Simulation summary

Crystal; Symmetry; System; expt.; Method; Result
LiH₂N; Fddd; -; -; PBE; "length of lattice vector a 6.822 angstrom; b lattice parameter 7.327 angstrom; c 10.53 angstrom"
NiSi; Pmmn; -; a = 3.021 Å (synchrotron powder XRD, on the paper's own axes); PBEsol; "length of lattice vector a 2.965 angstrom; b lattice parameter 3.263 angstrom; c 4.677 angstrom"
Ga₂AlSb₃; I-4m2; silicon dopant on a gallium site, under -1% of biaxial strain in the (001) plane, 1 in 10; -; PBEsol; "length of lattice vector a 4.300 angstrom; c 18.65 angstrom; ⟨dNN⟩ (dopant site, 4-fold coordination) 2.621 angstrom; relative change in volume per atom 0.661 %"
Cd₂SSe; P4/mmm; arsenic dopant on a sulfur site, 12.5% As; -; PBEsol; "length of lattice vector a 3.921 angstrom; c 5.525 angstrom; ⟨dNN⟩ (dopant site, 6-fold coordination) 2.801 angstrom; relative change in volume per atom 0.731 %"
HfN; Immm; -; HfN (NaCl type, Fm-3m): density = 13.8 g/cm³ (X-ray density); PBEsol; "length of lattice vector a 3.175 angstrom; b lattice parameter 3.176 angstrom; c 4.488 angstrom; density 14.12 g/cm^3; average nearest-neighbour interatomic distance 2.244 angstrom; mean interatomic distance between hafnium and its 6 nearest neighbouring atoms 2.245 angstrom"
TiSnSSe3; P3m1; -; -; PBE+D3(BJ); "length of lattice vector a 3.652 angstrom; c 11.74 angstrom"
GaSe; P-6m2; silicon dopant on a gallium site (site 1 of 2), 1 in 16; -; PBE+D3(BJ); "length of lattice vector a 3.786 angstrom; c 15.73 angstrom; ⟨dNN⟩ (dopant site, 4-fold coordination) 2.386 angstrom; relative change in volume per atom -0.289 %"
A15 Cr₃Si; -; niobium dopant on a chromium site, 8.33% Nb; -; PBEsol; "length of lattice vector a 4.524 angstrom; ⟨dNN⟩ (dopant site, 14-fold coordination) 2.660 angstrom; relative change in volume per atom 3.961 %"
Pb₄SnSe₅; C2/m; -; -; PBEsol; "length of lattice vector a 7.434 angstrom; b lattice parameter 4.292 angstrom; c 17.71 angstrom"
VWS2Se2; -; sheet; -; PBEsol; "length of lattice vector a 3.213 angstrom; b lattice parameter 5.582 angstrom; height difference Δz between the highest and lowest atoms 3.138 angstrom"
HfZrO₄; Pc; -; -; PBE; "length of lattice vector a 5.164 angstrom; b lattice parameter 5.216 angstrom; c 5.353 angstrom; density 7.796 g/cm^3; average nearest-neighbour interatomic distance 2.085 angstrom; conventional unit cell angle β 99.61 °"
CdS; R3m; nitrogen dopant on a sulfur site (site 3 of 7), 4.76% N; -; PBE; "length of lattice vector a 4.171 angstrom; c 71.36 angstrom; ⟨dNN⟩ (dopant site, 4-fold coordination) 2.216 angstrom; relative change in volume per atom -2.095 %"
Ta; Im-3m; Zr substituting for Ta, 1 in 32; -; PBE; "length of lattice vector a 3.324 angstrom; ⟨dNN⟩ (dopant site, 8-fold coordination) 2.922 angstrom; relative change in volume per atom 0.613 %"
Hf₂N₂IBr; -; ultrathin sheet; -; PBE; "length of lattice vector a 3.667 angstrom; height difference Δz between the highest and lowest atoms 6.748 angstrom"
Al₄P₃As; R3m; germanium dopant on a phosphorus site (site 2 of 3), 1 in 12; -; r2SCAN; "length of lattice vector a 3.908 angstrom; c 38.60 angstrom; ⟨dNN⟩ (dopant site, 4-fold coordination) 2.458 angstrom; relative change in volume per atom 1.028 %"
Sn₃SSe₅; -; ultrathin sheet; -; PBEsol; "length of lattice vector a 3.779 angstrom; b lattice parameter 19.61 angstrom; height difference Δz between the highest and lowest atoms 3.217 angstrom"